DFT results

| Compound | Symmetry | Case | experiment | Functional | Remark | Heat of formation [eV/atom] |
|---|---|---|---|---|---|---|
| MoF5 | C2/m | - | formation enthalpy -2.3966 eV/atom (monoclinic, 298 K) | BLYP | it relaxed far from the starting structure | -2.61 |
| L21 Ni2VSn | - | - | - | PET-OMat (a learned potential that was trained on PBE), at its own relaxed structure and not DFT's | in space group I4/mmm | -0.12 |
| orthorhombic PtSi | - | - | formation enthalpy -120 kJ/mol (298.15 K) | r2SCAN+rVV10 | - | -0.69 |
| skutterudite CoP3 | - | at the r²SCAN equilibrium geometry | formation enthalpy -64 kcal/mol (298 K) | RPA | from ferromagnetic hcp Co | -0.48 |
| AlAs | - | - | formation enthalpy -27.8 kcal/mol (298 K) | r2SCAN+D4 | - | -0.61 |
| rock salt InTe | - | - | InTe (I4/mcm): formation enthalpy -17.2 kcal/mol, or -0.373 eV/atom (298 K) | LAK | - | -0.36 |
| FeV2O4 | Fd-3m | - | - | vdW-DF3-opt2 | - | -2.09 |
| wurtzite AlN | P63mc | - | formation enthalpy -322 kJ/mol | BLYP | - | -1.54 |
| chalcopyrite AgGaTe2 | - | - | formation enthalpy -119.6 kJ/mol (298 K, EMF) | LAK | - | -0.39 |
| BaYb2CuO5 | Pnma | - | - | PBE+D3 | - | -2.45 |
| dolomite CaMg(CO3)2 | R-3 | - | formation enthalpy -2326.3 kJ/mol (298.15 K) | PBE | - | -2.15 |
| monoclinic TlGaSe2 | C2/c | - | - | RPBE | it relaxed far from the starting structure | -0.59 |
| Heusler Ni2ZrAl | - | - | - | HSEsol | - | -0.66 |
| alamosite (PbSiO3) | - | - | formation enthalpy -273.83 kcal/mol (alamosite) | vdW-DF-cx | - | -2.23 |
| RuIn3 | P42/mnm | - | - | BLYP | - | -0.13 |
| kalininite (ZnCr2S4) | - | - | - | MS2 | - | -0.99 |
| CsCl-type CsBr | - | - | formation enthalpy -97.7 kcal/mol (298 K) | PBEsol | - | -1.78 |
| PbTaSe2 | P-6m2 | - | - | r2SCANh | - | -0.80 |
| CsPbI2Br | Pnma | - | - | BLYP | - | -1.20 |
| B2 YIr | - | - | formation enthalpy -132 kJ/mol (powder, direct synthesis calorimetry at 1473 K) | HSE06 | - | -0.89 |
| siderite (FeCO3) | - | - | formation enthalpy -1.55 eV/atom (siderite, 298 K) | LAK | - | -1.52 |
| orpiment (As2S3) | P21/c | - | formation enthalpy -85.8 kJ/mol, or -0.178 eV/atom (α, orpiment, 298.15 K) | vdW-DF-cx | - | -0.16 |
| Ti2Ga | P63/mmc | at the r²SCAN equilibrium geometry | formation enthalpy -117 kJ/mol (give or take 0.015, by high-temperature direct synthesis calorimetry) | RPA | from hcp Ti | -0.38 |
| 312 MAX phase Ti3GeC2 | - | - | - | BLYP | - | -0.79 |
| chalcopyrite CdGeAs2 | I-42d | - | formation enthalpy -64.8 kJ/mol, or -0.168 eV/atom | MS2 | - | -0.08 |
| L12 TaRh3 | - | - | - | BLYP | - | -0.59 |
| Heusler Pd2ZrSn | - | - | - | optB88-vdW | - | -0.72 |
| Li2GeO3 | Cmc21 | - | - | MS2 | - | -2.05 |
| zircon-type YPO4 | - | - | - | HSE06 | - | -3.19 |
| Ba2YGaTe5 | Cmc21 | - | - | vdW-DF-cx | - | -1.34 |
| MnP-type PtGe | Pnma | - | formation enthalpy -90.79 kJ/mol, or -0.4705 eV/atom (direct synthesis calorimetry) | PBE | - | -0.47 |
| LiIn | Fd-3m | - | - | LDA | - | -0.34 |